{"formula": "HfTaNb14 intermetallic", "sg": "Cmmm, no. 65", "xc": "DFT (r2SCAN)", "calculated electronic band gap [eV]": 0.00}
{"formula": "NdPtIn", "sg": "P-62m", "case": "(20-21) surface", "xc": "DFT (r2SCAN)", "E_surf [J m-2]": 1.14}
{"formula": "HfTi2N2 (hafnium titanium nitride)", "sg": "R-3m, no. 166", "xc": "DFT (r2SCAN)", "incompressibility [GPa]": 219}
{"formula": "CaIn intermetallic", "sg": "I4/mmm, no. 139", "xc": "r²SCAN+rVV10", "formation energy per atom [eV per atom]": -0.59}
{"formula": "Fe14AlGe (iron aluminum germanide)", "sg": "Pm-3m, no. 221", "xc": "DFT (r2SCAN)", "density [g/cc]": 7.66, "ΔE vs. competing phases [meV/atom]": 6, "atomization energy per atom [eV per atom]": 4.63, "Fermi-level density of states [per eV per atom]": 0.39}
{"formula": "LiCu2", "sg": "Fd-3m", "xc": "DFT (r2SCAN)", "rigidity modulus [GPa]": 40, "E [GPa]": 104}
{"formula": "D019 Mn3Ga", "sg": "P63/mmc", "xc": "the RPA on the volume (on r²SCAN's orbitals)", "equilibrium volume V_0 within the random phase approximation (RPA) [Å^3/atom]": 14.44}
{"formula": "MnAl5 intermetallic", "sg": "P-62m, no. 189", "case": "(21-30) surface", "xc": "DFT (r2SCAN)", "E_surf [J m-2]": 1.15}
{"formula": "CaTeO3", "sg": "P21, no. 4", "xc": "DFT (r2SCAN)", "incompressibility [GPa]": 29}
{"formula": "Tl2CN2", "sg": "P-1, no. 2", "xc": "G0W0 with spin-orbit coupling", "calculated electronic band gap [eV]": 2.54}
{"formula": "Cd2MnTe3", "sg": "P3m1", "xc": "the RPA on the spins' coupling (on r²SCAN+U's orbitals)", "RPA energy gain of ferromagnetic over antiparallel alignment [meV per magnetic atom]": -14, "RPA cation–anion–cation exchange constant [meV]": -3.5}
{"formula": "Ti2NbMo2 intermetallic", "sg": "R-3m, no. 166", "xc": "DFT (r2SCAN)", "remark": "the magnetic order is undecided", "largest local moment [μ_B]": 0.13, "magnetization [T]": 0.04, "magnitude of the spin polarisation of the Fermi-level density of states [%]": 2, "energy of the lowest non-ferromagnetic order relative to the ferromagnetic state [meV per magnetic atom]": 1}
{"formula": "Zn3WN4 (zinc tungsten nitride)", "sg": "Pmn21, no. 31", "xc": "hybrid DFT (HSE06)", "calculated lowest direct bandgap [eV]": 4.05}
{"formula": "Ba2GeTe2Se2", "sg": "P21/m", "measured": "volume 33.13 Å³/atom (diffraction)", "xc": "r²SCAN+rVV10", "atomic volume [Å^3/atom]": 33.8}
{"formula": "hexagonal FeLuO3", "sg": "P63cm, no. 185", "xc": "DFT (r2SCAN)", "formation energy per atom [eV per atom]": -2.78}
{"formula": "HgAg2SiTeS3", "sg": "Cm, no. 8", "xc": "r²SCAN+rVV10", "density [g/cc]": 5.84, "ΔE vs. competing phases [meV/atom]": 68, "atomization energy per atom [eV per atom]": 3.27}